According to HSE, Pb$_{3}$SnS$_{2}$Se$_{2}$ [Pmm2, #25] (uniaxially strained by +0.5% along [100]) has a volume of 27.7 Å³/atom. According to GGA-PBEsol, ZrW2CrN2 [P4mm] has a volume of 11.8 Å³/atom. At the PET-OMat-S (machine-learned potential) level, Sc$_{5}$Ni$_{4}$Ga [P4/mmm, #123] (remark: without LO-TO splitting) shows a highest zone-center phonon of 263 cm-1. At the EV93 level, calcium strontium orthosilicate [Cmcm, #63] shows a mean electronic relative permittivity of 3.662 and a long-wavelength refractive index (mean over directions) of 1.914. At the OFR2 level, MoAl5 [R-3c] shows a density of states within about 0.4 eV of the Fermi level of 0.268 states/eV per atom. At the HSE level, NaTbTe2 [R-3m] shows a magnetic moment of 1.50 μB/atom. According to HSE, CdHg$_{2}$Zn$_{2}$Se$_{5}$ [R3m, #160] (12% unlike-species pairs, R3m ordering) (remark: doubtful: it includes the strain energy of another functional's geometry) has an energy relative to the R3m order with 0% unlike pairs of -0.355 meV/atom. According to r²SCAN, Ta$_{2}$Fe$_{3}$Co [P6$_{3}$/mmc, #194] (remark: doubtful: it includes the strain energy of another functional's geometry) has a formation energy of -0.03 eV/atom. At the HSE06+D3(BJ) level, C$_{3}$H$_{5}$N$_{3}$O$_{8}$ [Cmc2$_{1}$, #36] shows a calculated band gap of 5.76 eV. At the r²SCAN level, scheelite-type calcium tungsten oxide shows a volume of 13.1 Å³/atom. Measurements on it find a volume of 13.03 Å³/atom (diffraction). According to LDA, ScIn$_{3}$AlN$_{5}$ [Imm2, #44] has an electron effective mass of 0.13 m_e. According to MACE-MPA-0 (machine-learned potential), Ag$_{2}$CdGeO$_{3}$Se [Cm, #8] has a formation energy of -0.82 eV/atom. At the GGA-PBEsol level, Na2CuSbS4 [Pmm2] (remark: doubtful: it relaxed to a cell whose proportions differ from the given one's by over 8%) shows a density of states within about 0.4 eV of the Fermi level of 0.538 states/eV per atom, a spin polarisation near the Fermi level of -15.61 %, a largest spin moment on one atom of 0.203 μB and an energy relative to the I-42m order of 120.4 meV/atom. At the AM05 level, alpha-yttrium sulfide fluoride shows a volume of 15.8 Å³/atom. As measured, YSF (P63/mmc) has a volume of 19.88 Å³/atom (diffraction). According to r²SCAN, corundum-type V2O3 [R-3c] has a magnetic moment of 0.80 μB/atom. According to GGA-PBEsol, La$_{2}$Ir$_{4}$GaSi$_{3}$ [P$\bar{4}$m2, #115] has a density of states within about 0.2 eV of the Fermi level of 0.604 states/eV per atom, a shear modulus (Hill average) of 59.97 GPa, a Young's modulus (Hill average) of 161.5 GPa, an elastic constant C11 of 238.6 GPa, an elastic constant C12 of 155.2 GPa and an elastic constant C13 of 131.4 GPa.